First-principles data

CoPdGeSi (Pmn2_1, #31) by DFT-PBEsol → density 8.120 g/cm³, mean distance to the nearest neighbour 2.340 Å, lattice constant a 3.312 Å, lattice constant b 5.433 Å, lattice constant c 6.048 Å, mean distance from the Pd site to its 10 nearest neighbours 2.606 Å
hexagonal-diamond Ge by DFT-PBEsol → density 5.255 g/cm³, mean distance to the nearest neighbour 2.457 Å, lattice constant a 4.006 Å, lattice constant c 6.604 Å, mean distance from the Ge site to its 4 nearest neighbours 2.461 Å; vs experiment: Ge (P63/mmc): a = 3.986, c = 6.577 Å (nanostructure, synchrotron X-ray diffraction); Ge (fcc, Fd-3m): density 5.32 g/cm³ (293 K)
Hf2Si3Ge5 (R3m, #160) by DFT-PBE → density 5.488 g/cm³, mean distance to the nearest neighbour 2.481 Å, lattice constant a 4.019 Å, lattice constant c 52.19 Å, mean distance from the Hf site to its 4 nearest neighbours 2.626 Å
GaInPSb (Pmm2, #25) by DFT-PBE → density 4.980 g/cm³, mean distance to the nearest neighbour 2.559 Å, lattice constant a 4.254 Å, lattice constant b 4.314 Å, lattice constant c 6.127 Å, mean distance from the In site to its 4 nearest neighbours 2.705 Å
Sn2SeS (P4/mmm) by DFT-PBEsol → density 5.784 g/cm³, mean distance to the nearest neighbour 2.922 Å, lattice constant a 4.137 Å, lattice constant c 5.844 Å, mean distance from the Sn site to its 6 nearest neighbours 2.924 Å
SnHfO4 (Cmmm, #65) by DFT-PBEsol → density 8.084 g/cm³, mean distance to the nearest neighbour 2.072 Å, lattice constant a 6.786 Å, lattice constant b 6.835 Å, lattice constant c 3.199 Å, mean distance from the Hf site to its 6 nearest neighbours 2.083 Å
MnPtAgSn (F-43m, #216) by DFT-PBEsol → density 11.92 g/cm³, mean distance to the nearest neighbour 2.784 Å, lattice constant a 6.428 Å, mean distance from the Sn site to its 8 nearest neighbours 2.784 Å
MgIrP2 (R3m, #160) by DFT-PBE → density 5.512 g/cm³, mean distance to the nearest neighbour 2.322 Å, lattice constant a 3.866 Å, lattice constant c 19.45 Å, mean distance from the Ir site to its 4 nearest neighbours 2.276 Å
Sb3Al3P5As (P3m1) by DFT-PBEsol → density 3.722 g/cm³, mean distance to the nearest neighbour 2.465 Å, lattice constant a 3.857 Å, lattice constant c 23.41 Å, mean distance from the Sb site to its 4 nearest neighbours 2.782 Å
SbIn (C2/m) by DFT-PBEsol → density 7.472 g/cm³, mean distance to the nearest neighbour 3.181 Å, lattice constant a 4.991 Å, lattice constant b 3.944 Å, lattice constant c 5.364 Å, β of the conventional cell 95.30 °; vs experiment: SbIn (cubic, F-43m): density 5.78 g/cm³
TiSi (P6_3/mmc, #194) by DFT-PBEsol → density 3.147 g/cm³, mean distance to the nearest neighbour 2.452 Å, lattice constant a 4.344 Å, lattice constant c 4.904 Å, shortest distance from Ti to another atom 2.452 Å; vs experiment: TiSi (Pnma): density 4.21 g/cm³ (X-ray)
BiScO3 (R3m, #160) by DFT-PBEsol → density 6.936 g/cm³, mean distance to the nearest neighbour 2.048 Å, lattice constant a 5.815 Å, lattice constant c 7.405 Å, mean distance from the Sc site to its 6 nearest neighbours 2.109 Å
GeZrS3O (Amm2) by DFT-PBE → density 4.027 g/cm³, mean distance to the nearest neighbour 2.226 Å, lattice constant a 3.559 Å, lattice constant b 8.100 Å, mean distance from the Ge site to its 2 nearest neighbours 2.308 Å
LaCuPS (P4/nmm, #129) by DFT-PBEsol → density 6.001 g/cm³, mean distance to the nearest neighbour 2.625 Å, lattice constant a 3.933 Å, lattice constant c 9.496 Å, mean distance from the Cu site to its 4 nearest neighbours 2.393 Å
Sn2Pb4C3Ge3 (P3m1, #156) by rev-vdW-DF2 → density 7.737 g/cm³, mean distance to the nearest neighbour 2.525 Å, lattice constant a 3.628 Å, lattice constant c 24.86 Å, mean distance from the Pb site to its first shell of neighbours 2.740 Å
Cd2Ge2SSeTe2 (Pmm2, #25) by DFT (r2SCAN) → density 5.850 g/cm³, mean distance to the nearest neighbour 2.666 Å, lattice constant a 5.446 Å, lattice constant b 8.413 Å, lattice constant c 4.562 Å, mean distance from the Ge site to its 4 nearest neighbours 2.756 Å
cubic perovskite PbSnO3 by DFT (r2SCAN) → density 9.136 g/cm³, mean distance to the nearest neighbour 2.209 Å, lattice constant a 4.081 Å, mean distance from the Sn site to its 6 nearest neighbours 2.040 Å; vs experiment: PbSnO3 (phase not stated): density 8.1 g/cm³
MgPdTe4 (P2_1/c, #14) by DFT-PBEsol → density 6.733 g/cm³, mean distance to the nearest neighbour 2.732 Å, lattice constant a 6.718 Å, lattice constant b 6.823 Å, lattice constant c 6.899 Å, β of the conventional cell 90.66 °
fcc Ti by DFT (LDA) → density 4.970 g/cm³, mean distance to the nearest neighbour 2.828 Å, lattice constant a 3.999 Å, mean distance from the Ti site to its 12 nearest neighbours 2.828 Å; vs experiment: Ti (fcc, Fm-3m): a = 4.02 Å (film, nanostructure, nanocrystalline, initial growth stage, ion-beam sputtered); Ti (hexagonal, P63/mmc): density 4.54 g/cm³
Au2GeS3 (Fdd2, #43) by DFT-PBEsol → density 7.261 g/cm³, mean distance to the nearest neighbour 2.306 Å, lattice constant a 7.758 Å, lattice constant b 24.29 Å, lattice constant c 10.93 Å, shortest distance from Au to another atom 2.303 Å
CaTeO3 (P2_1/m, #11) by DFT-PBEsol → density 4.725 g/cm³, mean distance to the nearest neighbour 2.015 Å, lattice constant a 4.038 Å, lattice constant b 5.436 Å, lattice constant c 6.909 Å, β of the conventional cell 91.70 °
Hg2O (Pn-3m) by DFT-PBE → density 9.471 g/cm³, mean distance to the nearest neighbour 2.282 Å, lattice constant a 5.269 Å, mean distance from the Hg site to its 2 nearest neighbours 2.282 Å
CeNiSn (Pnma, #62) by DFT-PBEsol → density 8.646 g/cm³, mean distance to the nearest neighbour 2.667 Å, lattice constant a 7.345 Å, lattice constant b 4.531 Å, lattice constant c 7.330 Å, shortest distance from Sn to another atom 2.582 Å; vs experiment: a = 7.54, b = 4.602, c = 7.614 Å (on the paper's own axes)
Al2InGaO6 (R3) by DFT-PBEsol → density 5.654 g/cm³, mean distance to the nearest neighbour 1.922 Å, lattice constant a 5.035 Å, lattice constant c 13.43 Å, mean distance from the Al site to its 6 nearest neighbours 1.942 Å
Y2ScAlO6 (P-6m2) by DFT-PBEsol → density 4.586 g/cm³, mean distance to the nearest neighbour 2.009 Å, lattice constant a 3.510 Å, lattice constant c 11.73 Å, mean distance from the Y site to its 6 nearest neighbours 2.263 Å
rocksalt SiC by DFT (LDA) → density 4.147 g/cm³, mean distance to the nearest neighbour 2.002 Å, lattice constant a 4.005 Å, shortest distance from Si to another atom 2.002 Å; vs experiment: SiC (mixed 4H and 6H, P63mc): density 3.21 g/cm³ (ceramic, sintered with 1.5 wt% C added, about 0.6 wt% O in powder)
K5PS4Cl2 (Amm2, #38) by DFT-PBEsol → density 1.964 g/cm³, mean distance to the nearest neighbour 2.641 Å, lattice constant a 9.238 Å, lattice constant b 10.49 Å, lattice constant c 7.421 Å, mean distance from the K site to its first shell of neighbours 3.085 Å
SnSiO4 (C2/c, #15) by DFT-PBEsol → density 3.242 g/cm³, mean distance to the nearest neighbour 1.719 Å, lattice constant a 5.246 Å, lattice constant b 16.53 Å, lattice constant c 5.392 Å, β of the conventional cell 112.5 °
BaGaGeH (P3m1, #156) by DFT-PBEsol → density 5.704 g/cm³, lattice constant a 4.306 Å, lattice constant c 5.088 Å; vs experiment: a = 4.334, c = 5.189 Å (diffraction)
TiNbGe2Si2 (F222) by DFT-PBEsol → density 6.356 g/cm³, mean distance to the nearest neighbour 2.575 Å, lattice constant a 4.889 Å, lattice constant b 8.428 Å, lattice constant c 8.679 Å, mean distance from the Nb site to its 10 nearest neighbours 2.734 Å
BaTiCO (P3m1, #156) by DFT-PBEsol → density 4.838 g/cm³, mean distance to the nearest neighbour 2.072 Å, lattice constant a 3.655 Å, lattice constant c 6.325 Å, mean distance from the Ti site to its 4 nearest neighbours 2.078 Å
half-Heusler DyPtBi, ε_biax = -1% in the (001) plane by DFT-PBE → density 12.18 g/cm³, mean distance to the nearest neighbour 2.928 Å, shortest distance from Dy to its first shell of neighbours 2.928 Å, longest distance from Dy to its first shell of neighbours 2.928 Å